DFT results

RbSnBi in C222_1; DFT (r2SCAN); magnetic moment per atom 0.00 μ_B/atom
LiTiO2 in Pmmn; r2SCAN, from the optical spectrum; plasma frequency ωp of the free electrons 1.60 eV
YSbTe4 in P4/nmm; DFT (r2SCAN); transport spin polarization (negative if minority spins dominate) 0.00 %; minimum plasma frequency over all directions 0.52 eV; maximum plasma frequency over all directions 8.25 eV; electron mean free path–resistivity product λρ_0 15.3 10⁻¹⁶ Ω m²; ρλ figure of merit along the optimum axis 10.3 10⁻¹⁶ Ω m²; root-mean-square band velocity at EF 13.82 10⁵ m/s
ordered Ba0.75Sr0.25O in R3m; hybrid DFT (HSE06); calculated direct band gap 3.54 eV; D_calc 5.76 g/cc
MgSnTe2 in P6_3mc; hybrid DFT (HSE06); calculated direct band gap 1.06 eV
Ti2Mo9Tc in P-3m1; DFT (r2SCAN); average volume per atom 15.5 Å³ per atom
thallium indium diselenide in R3m, temperature: 300, bands: hse06, carriers: electrons, doping: 19; AMSET without the carriers' screening of phonons (r2SCAN's bands fitted to HSE06's, with spin-orbit coupling); n-type Seebeck coefficient S (10¹⁹ cm⁻³, 300 K, AMSET) -245 μV K⁻¹; (S²σ)_max (n-type, T = 300 K, AMSET) 14.0 μW/(cm K²); (S²σ)_max along the best-performing axis (n-type, T = 300 K, AMSET) 18.8 μW/(cm K²); AMSET peak σS² along the most favourable axis divided by σS² along the least favourable axis at equal n-type doping and 300 K 1.6; peak dimensionless figure of merit for electron carriers at room temperature with an assumed phonon thermal conductivity κph 0.30
Li8Cu3ZnGe4 in P-43m; r2SCAN+rVV10; magnetic moment per atom 0.00 μ_B/atom
CaY3O2N2 in P4/mmm; r2SCAN, from the optical spectrum; plasma frequency ωp of the free electrons 4.38 eV
TbYSe2 in R-3m; DFT (r2SCAN) (remark: 4f moments left out); magnetic moment per atom 0.00 μ_B/atom
Hf2B2C in P6_3/mmc; phonons alone in r2SCAN, at 300 K; electronic mean free path ℓ at room temperature calculated with r²SCAN 30.2 nm
AcTaO4 in P2_1/c; hybrid DFT (HSE06); calculated direct band gap 5.78 eV
Ti4CN3 in Pm-3m; DFT (r2SCAN); magnetic moment per atom 0.00 μ_B/atom
Ba3Ni2Ge2H3F in Imm2; DFT (r2SCAN); intermediate-to-minimum plasma frequency ratio 11.8
MnPdPt2O6 in Cccm; Boltzmann equation in r2SCAN+U; κC/(κP + κC) at room temperature (r2SCAN+U phonon BTE) 1.81 %; mean relative phonon linewidth at room temperature (BTE, r2SCAN+U) 0.72 %
hafnium tungstate in P-3m1; optB86b-vdW; formation energy per atom -2.60 eV per atom
lead scandium antimonate in R3, (0001)-oriented surface; DFT (r2SCAN); specific surface energy 0.04 J m⁻²
hexagonal cadmium selenide; hybrid DFT (HSE06); calculated direct band gap 1.54 eV [lab value: band gap = 1.74 eV (hexagonal)]
B2O3 in Cc; hybrid DFT (HSE06); magnetic moment per atom 0.00 μ_B/atom
lithium tungstate in P2/c; HSE06, on the structure from r2SCAN, of the electrons alone, at long wavelengths; HSE06 birefringence 0.290; n (HSE06) 1.881 [lab value: Li2WO4 (R-3): refractive index = 1.658 (powder, at 589 nm, in the basal plane, grain immersion)]
AuRhS2 in Pmmm; DFT (r2SCAN); average volume per atom 19.3 Å³ per atom
Cs2Tl2PtSn2Te9 in Fmmm; hybrid DFT (HSE06); calculated direct band gap 0.91 eV; calculated Eg^SOC 0.52 eV
NiMn2GaO6 in P1; r2SCANh; average volume per atom 9.6 Å³ per atom
NaLiTlSb in P4/nmm, (201) surface; DFT (r2SCAN) (remark: perhaps lowered by a distortion); specific surface energy 0.35 J m⁻²
In6ReO12 in R-3; Meep, on r2SCAN with the gap of HSE06; WGP extinction ratio at 248 nm 20.0 dB; wire-grid polarizer transmittance at 248 nm 48 %
Ti3GaC4 in Pm-3m; DFT (r2SCAN); magnetic moment per atom 0.00 μ_B/atom
Zn2BeO3 in Imm2, temperature: 300; DFT (r2SCAN); maximum directional lattice thermal conductivity at room temperature from the Boltzmann transport equation with r2SCAN 24.63 W m⁻¹ K⁻¹; r2SCAN-BTE orientationally averaged lattice thermal conductivity at room temperature in the isotopically pure limit 25.00 W m⁻¹ K⁻¹; 4-phonon to total scattering rate ratio for heat-carrying modes (phonon BTE, r2SCAN, 300 K) 6.2 %; cutoff MFP giving half of the total lattice thermal conductivity at room temperature by the BTE with the r2SCAN meta-GGA 80.5 nm; phononic thermal conductivity κph parallel to the crystallographic a axis at room temperature from the BTE at the r2SCAN level 23.37 W m⁻¹ K⁻¹; κph(300 K) parallel to b from the Peierls–Boltzmann equation at the r²SCAN level 24.63 W m⁻¹ K⁻¹
Ga2GeO5 in C2/m; hybrid DFT (HSE06); calculated band gap 4.61 eV
Li13Cr3Mn2Si10HF10 in P4/mmm, (111)-oriented surface, spin-paired calculation; DFT (r2SCAN) (remark: may be polar); specific surface energy 1.02 J m⁻²
trifluoramine oxide in R3m; r2SCAN+rVV10; formation energy per atom -0.60 eV per atom
Au6Sn7Si3P12 in R3, temperature: 600, bands: hse06, carriers: holes, doping: 19; r2SCAN's bands fitted to HSE06's (with spin-orbit coupling); E_CBM − E_VBM of the bands used (HSE06+SOC) 0.53 eV
Pd3P4S2 in Pbca; hybrid DFT (HSE06); calculated direct band gap 1.62 eV